Compound	Space group	System	Theory	Remark	Result	observed
CrCoRaO₄	Cc	-	r²SCAN	-	magnetic moment 0.14 μB/atom	-
Mn2NiH6	Immm	-	r²SCAN	-	volume 6.0 Å³/atom	-
CrNaCl₃	Cc	-	PBE+U	-	density 2.50 g/cm³	-
PtSi₂O₆	P1̄	-	r²SCAN+rVV10	-	formation energy -2.15 eV/atom	-
Ni₂Ta₅Ge	Fmmm	nonmagnetic calculation	r²SCAN	-	density 14.51 g/cm³; cohesive energy 6.87 eV/atom; states at Fermi level 0.83 per eV per atom	-
manganese trifluoride (MnF₃)	R3̄	u: 5.5, double counting: following, kelvin: 600	PBEsol+DMFT at 600 K with U = 5.5 eV	-	magnetic ions' share of the states at the poorer edge of the gap by DMFT, taken as 0 if there is no gap or a wide band sets it 50 %	-
Ni₄Mg₂GeO₈	I4/mmm	-	PBEsol	-	magnetic moment 0.00 μB/atom	-
GdMg2Tl5	P4/mmm	-	r²SCAN	-	formation energy -0.07 eV/atom	-
RhThAs	F4̄3m	-	r²SCAN+rVV10	-	volume 22.6 Å³/atom	-
BaRa₂I₆	I4/mmm	-	r²SCAN+rVV10	-	magnetic moment 0.00 μB/atom	-
germanium(IV) fluoride (GeF₄)	I4̄3m	-	rev-vdW-DF2	-	magnetic moment 0.00 μB/atom	-
SnMnCa	P4/nmm	-	r²SCAN+rVV10	-	density 4.77 g/cm³; energy above competing phases -37 meV/atom; cohesive energy 3.60 eV/atom	-
HgCu₂Y₂Te₅	R3m	-	HSE06	-	calculated band gap 0.93 eV	-
LaCa₃SbTe₃	P4₂/mcm	-	r²SCAN	-	formation energy -1.81 eV/atom	-
Hf₂Cd₃O₇	Cmc2₁	-	HSE06	-	magnetic moment 0.00 μB/atom	-
LiBiO2	Ibam	-	r²SCAN	-	formation energy -1.59 eV/atom	-
thulium borate (TmBO₃)	Ama2	-	PBE0	4f levels left out	band gap by PBE0 7.16 eV	-
tantalum dioxyfluoride (TaO₂F)	P3₁21	-	r²SCAN	-	electronic permittivity by r2SCAN 3.72	-
CoAgF₄	Cmcm	-	r²SCAN+U	-	density 4.45 g/cm³; energy above competing phases 64 meV/atom	-
RuFeLiO₄	Imma	-	r²SCAN+U	-	calculated least direct gap 0.66 eV	-
CsV2O5	P4/n	-	r²SCAN+U	-	volume 19.0 Å³/atom	CsV2O5 (P21/c): volume = 16.89 Å³/atom (diffraction)
Re₂VB	Cmcm	-	r²SCAN	-	calculated band gap 0.00 eV	-
V₂BaF₆	P6₃/mcm	-	r²SCAN	-	volume 16.1 Å³/atom	-
strontium yttrium ruthenate (Sr₂YRuO₆)	P1	-	r²SCAN	-	magnetic moment 0.00 μB/atom	-